Simulation summary

copper dichloride (Pnma) | r2SCAN+rVV10 | volume 21.0 Å³/atom; vs expt.: CuCl2 (C2/m): volume 21.92 Å³/atom (diffraction)
FeNiB2 (I4_1md) | r2SCAN meta-GGA | formation enthalpy -0.25 eV/atom